Computed values

Compound, Symmetry, System, Theory, Calculated band gap [eV], expt.
AuCu3OS(11-20) surface, "R3m, #160", 9.8 Å film, HSE06 hybrid DFT, 1.94, -
B1 OSr(110) surface, -, 5.4 Å film, r2SCAN meta-GGA, 1.46, bulk OSr (Fm-3m): band gap = 6.0 eV
gallium aluminum arsenide Ga5AlAs6, "C222, #21", -, DFT (PBE), 0.41, -
B1 SbTh(001) surface, -, 9.4 Å film, r2SCAN meta-GGA, 0.00, -
ordered GeS0.5Te0.5(11-20) surface, "R3m, #160", 8.0 Å film, HSE06@PBE, 1.20, -
Hf3S3SeTe2, "P31m, #157", -, DFT-LDA, 0.00, -
hafnium zirconium titanium sulfide Hf2ZrTiS8, "P2/m, #10", -, HSE06 hybrid DFT, 1.36, -
strontium lead fluoride SrPbF4, "R-3m, #166", "(11-20) face, 6.2 Å film", DFT (PBEsol), 4.39, -
Mg2SiGeO6, R3, -, GW (G0W0 from PBE), 6.88, -
orthorhombic PtSi, -, -, r2SCAN meta-GGA, 0.00, "band gap = 0 eV (B31, a metal, no gap)"
alpha-GeSe, "Pnma, #62", -, DFT-LDA, 0.78, band gap = 1.2 eV (optical)
tetragonal CsO2, -, -, DFT (PBE), 0.00, -